DFT results

* NH<sub>4</sub>At in P-43m, O-on-N substitution (O<sub>N</sub>), substitution level 1/8: r2SCAN meta-GGA calculated widest band gap in the vicinity of the Fermi level 2.421 eV, calculated HOMO-LUMO gap 0.000 eV
* AgAlS2 in P3m1, Nb substituting for Ag, 1 in 9: AM05 calculated widest band gap in the vicinity of the Fermi level 0.843 eV, calculated HOMO-LUMO gap 0.000 eV [lab value: undoped AgAlS2 (I-42d): band gap 3.13 eV (single crystal, room-temperature gap)]
* Ba3WO6 in C2/m: DD-r2SCANH calculated widest band gap in the vicinity of the Fermi level 4.954 eV, calculated HOMO-LUMO gap 4.954 eV
* Cs<sub>3</sub>MnO<sub>3</sub> in P1: M06-SX calculated widest band gap in the vicinity of the Fermi level 3.224 eV, calculated HOMO-LUMO gap 3.224 eV, largest atomic spin magnetic moment 3.686 μB
* Cu2ZnSnS4 in I-42m, Ti substituting for Sn, 1 in 5: HSE06 hybrid DFT calculated widest band gap in the vicinity of the Fermi level 1.597 eV, calculated HOMO-LUMO gap 1.597 eV
* double perovskite strontium aluminum tantalate in Fm-3m, S-on-O substitution (S<sub>O</sub>), 8.33% S doping: DFT-LDA calculated widest band gap in the vicinity of the Fermi level 2.547 eV, calculated HOMO-LUMO gap 2.547 eV
* cubic barium disilicide, Ti-on-Ba substitution (Ti<sub>Ba</sub>), substitution level 1/8: HSE06 hybrid DFT calculated widest band gap in the vicinity of the Fermi level 0.528 eV, calculated HOMO-LUMO gap 0.528 eV, total spin magnetic moment of the cell 2 μB, largest atomic spin magnetic moment 1.539 μB [lab value: undoped BaSi2 (Pnma): band gap 1.24 eV (diffuse reflectance)]
* Al<sub>4</sub>PAsSb<sub>2</sub> in I-4, Cd-on-Al substitution (Cd<sub>Al</sub>), substitution level 1/16: HSE06 hybrid DFT calculated widest band gap in the vicinity of the Fermi level 1.518 eV, calculated HOMO-LUMO gap 0.000 eV
* LaTaN<sub>2</sub>O in Pmc2<sub>1</sub>: DD-r2SCANH calculated widest band gap in the vicinity of the Fermi level 2.287 eV, calculated HOMO-LUMO gap 2.287 eV [lab value: LaTaN2O (perovskite): optical gap 2.0 eV (powder, 298 K, diffuse reflectance onset)]
* SnZnO<sub>2</sub> in P-1, neutral Zn vacancy (V<sub>Zn</sub>) (site 1 of 2), 32-atom host supercell: DFT-LDA calculated widest band gap in the vicinity of the Fermi level 0.870 eV, calculated HOMO-LUMO gap 0.870 eV
* BaMgB2O5 in C2: DFT (PBEsol) calculated widest band gap in the vicinity of the Fermi level 4.383 eV, calculated HOMO-LUMO gap 4.383 eV
* Al<sub>2</sub>BP<sub>2</sub>As in P3m1, neutral As vacancy (V<sub>As</sub>), 54-atom host supercell: r2SCAN+D3(BJ)-ATM calculated widest band gap in the vicinity of the Fermi level 0.422 eV, calculated HOMO-LUMO gap 0.000 eV
* ZrBr<sub>2</sub>I<sub>2</sub> in P-1, Ti-on-Zr substitution (Ti<sub>Zr</sub>), substitution level 1/6: r2SCAN+D3(BJ) calculated widest band gap in the vicinity of the Fermi level 1.501 eV, calculated HOMO-LUMO gap 1.501 eV
* Ba<sub>2</sub>ZrTiO<sub>6</sub> in Fm-3m, neutral Ti self-interstitial (Ti<sub>i</sub>), 30-atom host supercell: HSE06 hybrid DFT (remark: doubtful: the moment doesn't fit the electron count, so bands are partly filled on this k-mesh) calculated widest band gap in the vicinity of the Fermi level 2.748 eV, calculated HOMO-LUMO gap 0.000 eV, total spin magnetic moment of the cell 1.25 μB, largest atomic spin magnetic moment 0.753 μB [lab value: undoped Ba2ZrTiO6 (alloy, Pm-3m): band gap 3.3 eV (diffuse reflectance)]
* CdHgSSe in Cm: HSE06 hybrid DFT calculated widest band gap in the vicinity of the Fermi level 0.834 eV, calculated HOMO-LUMO gap 0.834 eV
* Sr<sub>4</sub>FeSbO<sub>8</sub> in Cmmm, N-on-O substitution (N<sub>O</sub>) (next to 1 Fe), substitution level 1/16: r2SCAN+rVV10 (remark: not the ground state) calculated widest band gap in the vicinity of the Fermi level 1.433 eV, calculated HOMO-LUMO gap 1.433 eV
* SnGe<sub>5</sub>Te<sub>6</sub> in Cm, neutral Te self-interstitial (Te<sub>i</sub>), 36-atom host supercell: HSEsol calculated widest band gap in the vicinity of the Fermi level 0.251 eV, calculated HOMO-LUMO gap 0.251 eV
* In<sub>3</sub>Al<sub>3</sub>As<sub>2</sub>Sb<sub>4</sub> in Cm, neutral Al vacancy (V<sub>Al</sub>) (next to 1 As and 3 Sb), 36-atom host supercell: HSE06 hybrid DFT calculated widest band gap in the vicinity of the Fermi level 0.251 eV, calculated HOMO-LUMO gap 0.000 eV
* Sr<sub>2</sub>CdO<sub>3</sub> in Immm: SOGGA calculated widest band gap in the vicinity of the Fermi level 1.780 eV, calculated HOMO-LUMO gap 1.780 eV
* Mg<sub>5</sub>PbGe<sub>6</sub>O<sub>18</sub> in C2/c, long dopant–dopant distance: HSE06 hybrid DFT calculated widest band gap in the vicinity of the Fermi level 3.224 eV, calculated HOMO-LUMO gap 3.224 eV, E<sub>int</sub> of the pair (< 0 for attraction) -0.500 eV
* NaPb<sub>2</sub>O<sub>6</sub>I in P2<sub>1</sub>/c, N-on-O substitution (N<sub>O</sub>) (site 3 of 3), substitution level 1/24: HSE12 calculated widest band gap in the vicinity of the Fermi level 2.649 eV, calculated HOMO-LUMO gap 2.649 eV, total spin magnetic moment of the cell 1 μB, largest atomic spin magnetic moment 0.710 μB
* RbGeBr<sub>2</sub>I in P2<sub>1</sub>/m: HSE06 hybrid DFT calculated widest band gap in the vicinity of the Fermi level 3.247 eV, calculated HOMO-LUMO gap 3.247 eV
* ZnInAlTe<sub>4</sub> in I-4: DFT-LDA calculated widest band gap in the vicinity of the Fermi level 1.032 eV, calculated HOMO-LUMO gap 1.032 eV
* NaLi<sub>2</sub>CoF<sub>6</sub> in R3: HSE06 hybrid DFT (remark: doubtful) calculated widest band gap in the vicinity of the Fermi level 3.837 eV